First-principles data

[r²SCAN] Bi1 In1 Na2 (space group Fm-3m): B_0 = 26 GPa
[r²SCAN] GdCo2B2 (space group I4/mmm): B_0 = 152 GPa
[r²SCAN] Al1 C1 Gd1 Lu2 (space group P4/mmm): B_0 = 88 GPa
[GGA-PBE] SmRu5 (space group P6/mmm): B_0 = 187 GPa
[r²SCAN+rVV10] Cu1 S1 Tl1 (space group P4/nmm): B_0 = 37 GPa
[GGA-PBE] N6 V2 Y3 (space group I4/mmm): B_0 = 178 GPa
[r²SCAN] KCrTe2 (space group R-3m): B_0 = 36 GPa
[r²SCAN+rVV10] Au2 Gd1 Sb2 Sr1 (space group P63/mmc): B_0 = 68 GPa
[r²SCAN] B1 Ni4 Sc1 (space group P6/mmm): B_0 = 189 GPa
[r²SCAN] B1 Be1 Mn1 (space group Pnma): B_0 = 188 GPa
[r²SCAN] B1 H1 La1 Pt1 (space group P4/nmm): B_0 = 116 GPa
[r²SCAN] As2 Nb1 Sc1 (space group P63/mmc), spin-unpolarized: B_0 = 123 GPa
[r²SCAN] B2 Ni2 Sc1 (space group Cmmm): B_0 = 172 GPa
[r²SCAN] Bi3 Pt2 Sn4 (space group R-3m): B_0 = 74 GPa
[r²SCAN] La1 Sb1 Zr1 (space group I4/mmm): B_0 = 72 GPa
[r²SCAN+rVV10] rhombohedral KNbO3 (space group R3m): B_0 = 139 GPa [observed: KNbO3 (Amm2): bulk modulus 142 GPa (high-pressure X-ray diffraction)]
[r²SCAN] Cd1 Pt1 Sc1 (space group Cmcm): B_0 = 115 GPa
[GGA-PBE] B4 Ho1 V1 (space group P6/mmm): B_0 = 217 GPa
[r²SCAN] cubic Na2S: B_0 = 31 GPa [observed: bulk modulus 49.4 GPa (antifluorite)]
[r²SCAN] Eu1 Li2 Sb2 Yb1 (space group Pmn21): B_0 = 38 GPa
[GGA-PBE] Heusler ScCu2In (space group Fm-3m): B_0 = 97 GPa
[GGA-PBEsol] Re1 Ta2 Tc1 (space group Fm-3m): B_0 = 291 GPa
[r²SCAN] Co4SiP3 (space group Pm): B_0 = 209 GPa
[r²SCAN] La1 Li1 O7 Ta2 (space group I-4m2): B_0 = 79 GPa